Cu3Au-type Mn3Ge, under biaxial strain of -2% in the (001) plane by mBEEF => electronic DOS in a window of about ±0.2 eV centered on the Fermi energy 0.777 states/eV per atom, ⟨v_F⟩ 1.565 10⁵ m/s, electron spin polarization in an energy window around E_F -70.37 %, maximum atom-resolved spin moment 2.417 μ_B, strain energy 3.078 meV per atom, ⟨σ_∥⟩ (tension positive) -2.330 GPa; vs measured: unstrained Mn3Ge (Pm-3m): ordered moment 0.87 μB (powder, for Mn, saturation magnetisation per Mn)